At the HSE06+D3(BJ)-ATM level, orthorhombic Cu2CdSnTe2S2 (Fmm2) shows a calculated band gap of 0.5 eV.

At the PBEsol level, Ti3Al5 (P4/mmm) (on the lattice of Mo3Al5) shows a calculated band gap of 0.0 eV.

According to HSE06, monoclinic YLuSi2O7 (C2) has a calculated band gap of 6.6 eV.

According to optB88-vdW, tetragonal ordered InP0.6Sb0.4 (I-4m2) has a calculated band gap of 0.0 eV.

According to optB86b-vdW, trigonal ordered WS0.75Se1.25 (P3m1) (biaxially strained by +2% in the (0001) plane) has a calculated band gap of 0.4 eV.

According to PBE0@PBE, gallium nitride has a calculated band gap of 3.9 eV. Measurements on GaN (P63mc) find a band gap of 3.4 eV (wurtzite, at Γ).

At the PBEsol level, Ga5P3As2 (I-4m2) (on the lattice of In5P3As2) shows a calculated band gap of 0.0 eV. When unstrained GaAs0.4P0.6 (alloy, F-43m) is measured, the band gap is 2.1 eV (300 K).

According to MS2, monoclinic tungsten diphosphide has a calculated band gap of 0.0 eV. Experiment gives WP2 (Cmc21) a band gap of 0 eV (a metal, no gap).

According to LDA, a freestanding sheet of AuHO2 (uniaxially strained by +0.75% along a shortest lattice vector) has a calculated band gap of 1.2 eV.

At the HSE06@PBE level, cubic CdSnGa4O8 (F-43m) shows a calculated band gap of 1.3 eV.

At the PBE level, HfNb2WN4 (Pmm2) (+1% biaxial strain in the (001) plane) shows a calculated band gap of 0.0 eV.

At the PBE0@PBE level, hexagonal ordered W0.5Mo0.5Se2 (P-6m2) ((0001) plane strained biaxially by +2.4%, remaining dimensions unchanged) (remark: doubtful: the step to a band edge, which was taken from another method's bands, may not hold here) shows a calculated band gap of 1.9 eV. In the lab, W0.5Mo0.5Se2 (monolayer, P63/mmc) shows an optical gap of 1.57 eV (monolayer, 300 K, photoluminescence).